Calculated properties

Crystal; Space group; System; Method; Volume [Å³/atom]; expt.
tetragonal CaSb₂O₄; #139; -; SevenNet-0 (machine-learned potential); 15.2; -
orthorhombic RbAg₃Cl₆; #65; -; DFT (r2SCAN); 26.3; -
TaNbS; P4mm; -; HSE06+D3(BJ); 15.8; -
tetragonal Mg₂SnS₄; #121; +3.6% (100) biaxial strain; DFT-PBEsol; 25.4; -
cubic inverse perovskite Ca₃SiO; -; -; vdW-DF-C09; 20.3; Ca3SiO (Pnma): volume = 20.98 Å³/atom (diffraction)
orthorhombic Ba₂SrCaP₂O; #67; -; AM05; 26.6; -
monoclinic Pb₅H₁₀N₂Te₂; #15; P = 6 GPa; r²SCAN+rVV10+SOC; 14.8; -
full-Heusler TiFe2Ge; Fm-3m; -; DFT (LDA); 11.4; -
Ti2CSb; P63/mmc; -; OFR2; 14.7; -
Y2FeAu; P4/mmm; -1.5% biaxial strain in the (001) plane; DFT-PBEsol; 19.9; -
rhombohedral BaNbP₂; #166; -; OFR2; 22.0; -
tetragonal Zr₈Cu₂AsP; #83; P = 5 GPa; DFT-PBEsol; 17.9; -
Ba3Li3CdAu4; Cm; -; PET-MAD-S 1.6 (machine-learned potential); 25.9; -
tetragonal lead zinc tungstate (Pb₂ZnWO₆); #87; P = 6 GPa; DFT (r2SCAN); 12.4; -
orthorhombic CdZn₂STe₂; #21; -; hybrid DFT (HSE06); 24.9; -
orthorhombic ZrCrSi₄C₆; #25; uniaxial strain ∥ [001]: -2%; DFT-PBEsol; 11.1; -
monoclinic Fe₇Ni₃; #12; uniaxial strain ∥ [001]: +2%; MACE-MPA-0 (machine-learned potential); 11.6; -
tetragonal Cs₂KSnOF₅; #107; uniaxial strain ∥ [110]: -2.4%; DFT-PBEsol; 19.2; -
orthorhombic V₃TeSe; #63; -; r²SCAN+D3(BJ); 17.9; -
tetragonal Ag₂CuNTe₄; #113; -; DFT-PBEsol; 24.7; -
orthorhombic Nb₅Co; #65; -; hybrid DFT (HSE06); 16.5; -
tetragonal dialuminum tritelluride (Al₂Te₃); #109; -; SG4; 34.2; -
Nb2Cu; P63/mmc; at 20 GPa; DFT (r2SCAN); 14.5; -
Hf3TaAl2C2; P-3m1; -; DFT (r2SCAN); 15.9; -
orthorhombic CsAuS; #63; -; DFT (r2SCAN); 34.0; -
TiCl2; Fmm2; +1% biaxial strain in the (010) plane; PET-OMat-S+D3(BJ) (machine-learned potential); 19.4; -
tetragonal YInCu₂O₂Se₂; #99; -; DFT (r2SCAN); 16.3; -
La3Fe2Ge2; Immm; -; r²SCAN+rVV10; 23.0; -
cubic xenon (Xe); #225; -; rVV10; 55.0; -
hexagonal BaAu₂; #191; -; PET-OMAD-S (machine-learned potential); 27.2; volume = 27.44 Å³/atom (diffraction)
orthorhombic Mg₄SSe₃; #25; -; r²SCAN+rVV10; 25.1; -
body-centered cubic elemental phosphorus; -; -; r²SCAN+D4; 14.0; P (Cmce): volume = 19.03 Å³/atom (293 K, diffraction)